DFT results

CaGe2 [No. 139] by r²SCAN (remark: doubtful: the cell is unstable against strain in DFT) -> second-order elastic constant C11 52.03 GPa, second-order elastic constant C12 20.43 GPa, second-order elastic constant C13 5.36 GPa, second-order elastic constant C33 155.7 GPa, second-order elastic constant C44 -16.01 GPa
NbGe3 [I4/mmm] by PBEsol (remark: doubtful: the cell is unstable against strain in DFT) -> second-order elastic constant C11 112.4 GPa, second-order elastic constant C12 187.8 GPa, second-order elastic constant C13 80.01 GPa, second-order elastic constant C33 128.8 GPa, second-order elastic constant C44 -19.44 GPa
LuAsO3 [R-3c] by PBEsol (remark: doubtful: the cell is unstable against strain in DFT) -> second-order elastic constant C11 155.9 GPa, second-order elastic constant C12 243.0 GPa, second-order elastic constant C13 85.57 GPa, second-order elastic constant C33 115.9 GPa, second-order elastic constant C44 35.44 GPa
Ta2RuAl [I4/mmm] by PET-OMAD-S (machine-learned potential) (remark: doubtful: it relaxed to a cell whose proportions differ from the given one's by over 8%) -> second-order elastic constant C11 208.5 GPa, second-order elastic constant C12 244.8 GPa, second-order elastic constant C13 178.1 GPa, second-order elastic constant C33 268.5 GPa, second-order elastic constant C44 64.38 GPa
TiCu2Pt [No. 225] by PBEsol (remark: doubtful: the cell is unstable against strain in DFT) -> second-order elastic constant C11 162.9 GPa, second-order elastic constant C12 213.1 GPa, second-order elastic constant C44 119.0 GPa
CaSn2Sb2 [No. 164] by PET-OMat-S (machine-learned potential) (remark: doubtful: the cell is unstable against strain in DFT) -> second-order elastic constant C11 56.79 GPa, second-order elastic constant C12 62.04 GPa, second-order elastic constant C13 6.02 GPa, second-order elastic constant C33 85.89 GPa, second-order elastic constant C44 13.63 GPa
bcc V, at 6 gigapascals by PET-OMAD-S (machine-learned potential) -> second-order elastic constant C11 238.3 GPa, second-order elastic constant C12 152.2 GPa, second-order elastic constant C44 -6.76 GPa; vs observed: V (Im-3m) at ambient pressure: C11 = 228 GPa (single crystal), C12 = 119 GPa (single crystal, 300 K); V (cubic, Im-3m) at ambient pressure: C44 = 43.53 GPa (single crystal, 200 K)
TiWRuAl [No. 216] by PET-MAD-S 1.6 (machine-learned potential) -> second-order elastic constant C11 183.0 GPa, second-order elastic constant C12 191.2 GPa, second-order elastic constant C44 84.21 GPa
NbW3 [No. 221] by PBEsol (remark: doubtful: the cell is unstable against strain in DFT) -> second-order elastic constant C11 -47.30 GPa, second-order elastic constant C12 418.6 GPa, second-order elastic constant C44 -198.5 GPa
YGaPb [No. 216] by PET-OMAD-S (machine-learned potential) -> second-order elastic constant C11 53.53 GPa, second-order elastic constant C12 43.62 GPa, second-order elastic constant C44 -7.69 GPa
LuPd2Sb [No. 225] by PBEsol (remark: doubtful: the cell is unstable against strain in DFT) -> second-order elastic constant C11 116.0 GPa, second-order elastic constant C12 136.4 GPa, second-order elastic constant C44 50.05 GPa
LaAl2Ga2 [No. 164] by PET-OMat-S (machine-learned potential) -> second-order elastic constant C11 103.1 GPa, second-order elastic constant C12 32.20 GPa, second-order elastic constant C13 39.47 GPa, second-order elastic constant C33 93.78 GPa, second-order elastic constant C44 -66.25 GPa
CaBe2Sb2 [P-3m1] by PET-MAD-S 1.6 (machine-learned potential) (remark: doubtful: the cell is unstable against strain in DFT) -> second-order elastic constant C11 110.8 GPa, second-order elastic constant C12 30.29 GPa, second-order elastic constant C13 34.70 GPa, second-order elastic constant C33 93.48 GPa, second-order elastic constant C44 -35.30 GPa
YGaN2 [No. 122] by LDA (remark: doubtful: the cell is unstable against strain in DFT) -> second-order elastic constant C11 397.5 GPa, second-order elastic constant C12 135.8 GPa, second-order elastic constant C13 115.0 GPa, second-order elastic constant C33 115.5 GPa, second-order elastic constant C44 59.31 GPa
LiMg2P2 [No. 139] by PBEsol (remark: doubtful: the cell is unstable against strain in DFT) -> second-order elastic constant C11 87.50 GPa, second-order elastic constant C12 21.04 GPa, second-order elastic constant C13 43.85 GPa, second-order elastic constant C33 59.06 GPa, second-order elastic constant C44 -34.81 GPa
CaC2-I by PBEsol -> second-order elastic constant C11 104.3 GPa, second-order elastic constant C12 31.92 GPa, second-order elastic constant C13 16.98 GPa, second-order elastic constant C33 250.0 GPa, second-order elastic constant C44 -2.12 GPa
NaSbF6 [No. 225], at 10 gigapascals by PBEsol -> second-order elastic constant C11 211.3 GPa, second-order elastic constant C12 19.77 GPa, second-order elastic constant C44 -0.15 GPa
LiCd2P2 [No. 139] by MACE-MPA-0 (machine-learned potential) (remark: doubtful: the cell is unstable against strain in DFT) -> second-order elastic constant C11 75.99 GPa, second-order elastic constant C12 39.76 GPa, second-order elastic constant C13 45.76 GPa, second-order elastic constant C33 86.55 GPa, second-order elastic constant C44 -19.66 GPa
TaWCo6 [No. 187] by EAM (force field) -> second-order elastic constant C11 127.9 GPa, second-order elastic constant C12 388.0 GPa, second-order elastic constant C13 144.2 GPa, second-order elastic constant C33 355.1 GPa, second-order elastic constant C44 47.18 GPa
TiTaCu2 [No. 187] by EAM (force field) -> second-order elastic constant C11 99.29 GPa, second-order elastic constant C12 173.5 GPa, second-order elastic constant C13 55.21 GPa, second-order elastic constant C33 205.9 GPa, second-order elastic constant C44 31.86 GPa
BiIn2 [No. 225] by PBEsol (remark: doubtful: the cell is unstable against strain in DFT) -> second-order elastic constant C11 20.20 GPa, second-order elastic constant C12 42.95 GPa, second-order elastic constant C44 -20.45 GPa
CaPb2Bi2 [P-3m1] by PBEsol -> second-order elastic constant C11 39.73 GPa, second-order elastic constant C12 40.74 GPa, second-order elastic constant C13 29.20 GPa, second-order elastic constant C33 41.99 GPa, second-order elastic constant C44 1.64 GPa
Ti2PtAl [No. 123] by PBEsol (remark: doubtful: the cell is unstable against strain in DFT) -> second-order elastic constant C11 124.0 GPa, second-order elastic constant C12 201.4 GPa, second-order elastic constant C13 132.9 GPa, second-order elastic constant C33 216.7 GPa, second-order elastic constant C44 63.93 GPa
Ir by PBE -> second-order elastic constant C11 545.3 GPa, second-order elastic constant C12 236.5 GPa, second-order elastic constant C44 253.2 GPa, Voigt-Reuss-Hill Poisson ratio ν_VRH 0.246, polycrystalline longitudinal sound velocity 5.300 km s⁻¹, transverse wave speed c_T in a polycrystalline solid 3.076 km s⁻¹; vs observed: C11 = 580 GPa (fcc, 298 K), C12 = 242 GPa (single crystal, 300 K), C44 = 268.82 GPa (single crystal, 298 K), Poisson's ratio = 0.26, longitudinal speed of sound = 5.32 km/s (polycrystal), transverse speed of sound = 3050 m/s (fcc)